DFT results

When the MgCuAl2 (001) surface (Cmcm) (t_film = 10.6 Å) is calculated with r2SCAN meta-GGA, the WF is 4.2 eV.

When zinc silicate phase II is calculated with DFT (PBEsol), the a-axis lattice constant is 7.024 angstrom and the c-axis length is 6.428 angstrom. Experiment gives it a = 7.007, c = 6.464 Å (diffraction structure refinement).

When an atomically thin sheet of monoclinic indium monoselenide (C2/m) (1L nanosheet) is calculated with HSE06@PBE, the calculated minimum direct band gap is 2.662 eV. In the lab, bulk InSe (hexagonal layered) shows a smallest direct gap of 1.4 eV.

We ran revPBE on the (10-10) surface of hcp Hf (P63/mmc) (13.7 Å film) and found that its WF is 3.8 eV. As measured, Hf (P63/mmc) has a work function of 3.53 eV (Richardson plot, bulk metal, thermionic emission).

We ran DFT (PBE) on Mn3TiNb2P6 (P-31m) and found that its density of electronic states g(E) within roughly 0.4 eV on either side of the Fermi level is 0.660 states/eV per atom, its spin polarization near the Fermi level is -20.93 %, its max. atomic spin moment ms is 2.124 Bohr magnetons and its mixing enthalpy with respect to P-3m1 MnTiP2 and P-3m1 MnNbP2 is 4.154 meV/atom.

We ran HSE06 hybrid DFT on YScIn2Al2N6 (C2) and found that its calculated E_gap is 2.7 eV.

When NiIn4 (Ccce) is calculated with MACE-MPA-0 (machine-learned potential), the mean atomic volume is 23 Å3/atom.

When CoPdSi2 (P2_1) is calculated with DFT (PBEsol), the a-axis lattice constant is 4.590 angstrom, the b is 4.612 angstrom, the c-axis length is 4.604 angstrom, the density ρ is 7.551 g cm⁻³, the mean NN distance is 2.379 angstrom and the β angle of the conventional unit cell is 91.80 degrees.

When the anatase-type zirconia (110) surface (I4_1/amd) (t_film = 7.1 Å) is calculated with DFT (PBE), the calculated E_gap is 3.3 eV. Measurements on ZrO2 (phase not stated) find a band gap of 5.8 eV (gate oxide).

When the zinc-blende tin carbide (110) surface (F-43m) (H-capped slab of thickness 5.3 Å) is calculated with WC, the ionization energy is 4.6 eV.

When the PdPt2Ni (110) surface (Pmmm) (t_film = 6.7 Å) is calculated with EAM (force field), the surface energy γ is 2.1 J m-2.

We ran PET-OMAD-S (machine-learned potential) on an atomically thin sheet of NbNBr (P3m1) (1L nanosheet) (remark: doubtful: it includes the strain energy of another functional's geometry) and found that its enthalpy of formation is -0.8 eV/atom.

We ran PET-OMat-S+D3(BJ) (machine-learned potential) on Cs4HfZrBr12 (R-3m) and found that its mean atomic volume is 36 Å3/atom.

When the YSc4N5 (110) surface (I4/m) (t_film = 20.4 Å) is calculated with DFT (PBEsol) (remark: doubtful: the gap is so narrow that the bands may be crossed or inverted), the calculated minimum direct band gap is 0.202 eV.

We ran r2SCAN meta-GGA on Mn2V2O7 (C2/m) and found that its shear modulus (VRH average) is 40.82 GPa, its Young's modulus (Voigt–Reuss–Hill average) is 109.5 GPa, its max. atomic spin moment ms is 4.358 Bohr magnetons, its Voigt-Reuss-Hill Poisson ratio ν_VRH is 0.342, its polycrystalline longitudinal sound velocity is 6.576 km s⁻¹ and its polycrystalline transverse sound velocity is 3.223 km s⁻¹. As measured, Mn2V2O7 (alpha, triclinic, P-1) has an ordered moment of 5.19 μB (single crystal, for Mn, 4 K, single-crystal neutron diffraction refinement).

When Ba2SnPbO6 (I4/m) is calculated with r2SCAN meta-GGA, the a-axis lattice constant is 5.931 angstrom, the c-axis length is 8.484 angstrom, the density ρ is 7.751 g cm⁻³, the mean NN distance is 2.223 angstrom and the shortest nearest-neighbor distance is 2.064 angstrom.

We ran SevenNet-l3i5 (machine-learned potential) on CuAu-ordered GaAs0.5P0.5 and found that its mean atomic volume is 22 Å3/atom.

When SnSi2O6 (C222) is calculated with MACE-MPA-0 (machine-learned potential), the mean atomic volume is 16 Å3/atom.

We ran DFT-LDA on the CoNiSi4 (101) surface (P4/mmm) (t_film = 9.3 Å) and found that its density of electronic states g(E) within roughly 0.2 eV on either side of the Fermi level is 0.238 states/eV per atom.

When Sn2GeSi11C2 (Cm) is calculated with DFT (PBEsol), the mean atomic volume is 19 Å3/atom.

When In2Al3As4Sb (R3m) is calculated with PET-MAD-S 1.6 (machine-learned potential), the shear modulus (VRH average) is 29.85 GPa, the Young's modulus (Voigt–Reuss–Hill average) is 76.67 GPa, the C11 is 104.1 GPa, the C12 is 39.77 GPa, the C13 is 32.53 GPa and the C33 is 115.7 GPa.

When 3R-silver nickelate (R-3m) is calculated with rev-vdW-DF2+U, the density of electronic states g(E) within roughly 0.4 eV on either side of the Fermi level is 0.403 states/eV per atom, the spin polarization near the Fermi level is 88.21 % and the max. atomic spin moment ms is 1.424 Bohr magnetons. Measurements on AgNiO2 (2H delafossite, charge-ordered tripled cell, P6322) find an ordered moment of 1.552 μB (for Ni, 4 K, neutron powder diffraction).

We ran DFT (PBE) on the Sr3CrN3 (0001) surface (P6_3/m) (t_film = 10.5 Å) (remark: doubtful) and found that its EA is 2.3 eV.

We ran AM05 on a neutral Cd monovacancy in CdInAlO4 (R3m) (28 atoms per supercell) and found that its total spin magnetic moment of the cell is 2 Bohr magnetons and its max. atomic spin moment ms is 0.388 Bohr magnetons.

When the orthorhombic zinc silicon nitride (010) surface (Pna2_1) (t_film = 9.4 Å) is calculated with DFT (PBEsol), the EA is 3.6 eV.

When a neutral interstitial Li atom in InGaAl2O6 (R3) (40-atom cell, chemical potentials of the pure elements) is calculated with SCAN (remark: doubtful: it includes the strain energy of another functional's geometry), the formation energy is 1.3 eV.

When the (001) facet of naquite (iron monosilicide) (t_film = 13.3 Å) is calculated with DFT (PBE) (remark: doubtful: it includes the strain energy of another functional's geometry), the surface energy γ is 2.4 J m-2.

We ran r2SCAN meta-GGA on neutral As on the Sb site in ordered AlAs0.5Sb0.5 (R3m) (28 atoms per supercell) and found that its average outward movement of the atoms coordinating the defect site is -0.144 angstrom and its largest displacement of a host atom is 0.147 angstrom.

We ran DFT (PBE) on InGaO3 (P6_3/mmc) and found that its calculated largest energy gap near the Fermi level is 1.299 eV and its calculated electronic gap between occupied and empty levels is 1.299 eV. In experiments on InGaO3 (β-Ga2O3 type, C2/m), the band gap is 3.3 eV (approximate).

We ran DFT (PBEsol) on P at the Se position in zinc-blende magnesium selenide (substituted fraction x = 1/16) and found that its total spin magnetic moment of the cell is 0.997 Bohr magnetons and its max. atomic spin moment ms is 0.240 Bohr magnetons.

When the (001) facet of InSb (indium antimonide) (Pa-3) (t_film = 4.0 Å) is calculated with DFT (PBEsol), the mean NN distance is 2.784 angstrom, the slab thickness d between the centres of the outermost atoms is 2.742 angstrom and the shortest nearest-neighbor distance is 2.784 angstrom.

When an atomically thin sheet of MoReS4 (Cm) (2-layer stack) is calculated with DFT (PBE), the density of electronic states g(E) within roughly 0.2 eV on either side of the Fermi level is 0.466 states/eV per atom.